HSE run on C₁₈H₁₂N₆ (P1̄) finished: calculated band gap = 3.85 eV
HSE run on AlLiNa₂P₂ (Cmce) finished: calculated band gap = 2.60 eV
HSE run on Cu₂NaO₂ (Pnma) finished: calculated band gap = 2.61 eV; vs observed: optical gap = 2.25 eV (for light polarised along the Cu²⁺ chains, between 7 and 300 K, by spectroscopic ellipsometry, on a single crystal)
r²SCAN run on Ca₂Si₃Zn (Fmmm) finished: calculated band gap = 0.00 eV